formula & space group & system & method & result & lab value \\
\hline
rocksalt yttrium antimonide & #225 & - & r2SCAN & volume 29.9 Å³/atom & volume 29.28 Å³/atom (diffraction) \\
Cr1 Rh1 Ti2(110) surface & #123 & 4.2 Å film & r2SCAN & mean distance to the nearest neighbour 2.405 Å; distance between the film's outermost nuclei 2.368 Å; shortest distance between two atoms 2.356 Å & - \\